* Y3Ni2 (Cmmm), no spin: r2SCAN shear modulus 19 GPa, tensile modulus 51 GPa
* AgKO2 (Cmcm): AFQMC on cohesion (with the RPA's size correction) AFQMC cohesive energy 2.99 eV per atom, ratio of the correlation contribution to the total cohesive energy 76 %
* Ba3Fe4MoO12 (P1): r²SCAN+U magnetic moment 0.00 μB per atom
* Cs3I3O7 (P1): HSE06 theoretical bandgap 3.21 eV
* AuCrF6 (P-1): r²SCAN+U theoretical bandgap 0.47 eV
* Ta3CoB6 (Amm2): PBE V/N 9.5 Å3/atom
* Al3NiPd2Sc3 (P-62m): r2SCAN shear modulus 31 GPa, tensile modulus 85 GPa
* Ag5K4O10 (P2/m): r2SCAN (remark: the magnetic order is undecided) magnetic moment 0.05 μB per atom
* CsO3Pa (Pm-3m): r2SCAN density ρ 7.87 g/cc, formation energy with respect to competing phases -133 meV per atom, cohesive energy 6.41 eV per atom
* lithium fluoride: an optimally tuned hybrid (PBE-based) theoretical smallest vertical gap minus fundamental gap at the optimally tuned hybrid level 0.00 eV, optimally tuned short-range exact-exchange fraction 47.3 %, spread of the Wannier function used for tuning 0.57 Å²
* In4PrTe5 (R-3m): r2SCAN density ρ 6.25 g/cc, formation energy with respect to competing phases 92 meV per atom, N(EF) 0.44 per eV per atom
* Hf3Co4Si4 (Immm): r2SCAN V/N 13.7 Å3/atom
* Ni3ReSiV (R3m): r2SCAN density ρ 10.62 g/cc, formation energy with respect to competing phases 79 meV per atom, cohesive energy 5.50 eV per atom, N(EF) 0.69 per eV per atom
* Cr3Be (Pm-3n): PBE density ρ 6.43 g/cc, cohesive energy 4.05 eV per atom, N(EF) 0.61 per eV per atom
* CsLaO2 (P63/mmc): r²SCAN+rVV10 magnetic moment 0.00 μB per atom
* CdMn4O5 (R-3m): r²SCAN+U V/N 11.4 Å3/atom
* vanadium phosphorus trisulfide (R-3): r²SCAN+rVV10 V/N 19.2 Å3/atom
* Cl4CrMn (Fdd2): r²SCAN+U+rVV10 V/N 22.1 Å3/atom
* antimony sulfobromide (Pmc21): r²SCAN+D4 magnetic moment 0.00 μB per atom
* N2V (I4/mcm): r2SCAN V/N 7.6 Å3/atom
* NdMnCuGe2 (P42/mmc): r2SCAN (remark: 4f moments left out) maximum atomic magnetic moment μ_max 3.58 μB, magnetization 0.47 T, abs(P(EF)) 29 %, E(lowest non-FM order) − E(FM) 57.7 meV per magnetic atom
* Ca2CoTaO6 (P21/c): PBE ΔEf -2.52 eV per atom
* Mn4Pt4N (P4/mmm): PBE ΔEf -0.32 eV per atom
* BrCl2CsGe (Cm): r²SCAN+rVV10 V/N 32.1 Å3/atom
* CsMg4Sb3 (P4/mmm), no spin: PBE ΔEf -0.51 eV per atom
* Al3CrO6 (R32): PBE density ρ 4.21 g/cc, formation energy with respect to competing phases 21 meV per atom, cohesive energy 6.02 eV per atom
* pyrite-type ruthenium ditelluride: r2SCAN ΔEf -0.39 eV per atom [measured: formation enthalpy = -179 kJ/mol (pyrite type, 298 K)]
* KLiS3Ti (C2/c): r2SCAN V/N 22.1 Å3/atom
* hexagonal Laves phase V2Zr: PBE V/N 16.5 Å3/atom [measured: V2Zr (Fd-3m): volume = 17.01 Å³/atom (diffraction)]
* NbNiSe3 (C2/m): LDA ΔEf -0.64 eV per atom
* Na2Cd2O3 (I41md): r²SCAN+U magnetic moment 0.00 μB per atom
* Ga2Ni3Zn (P-3m1): r2SCAN ΔEf -0.35 eV per atom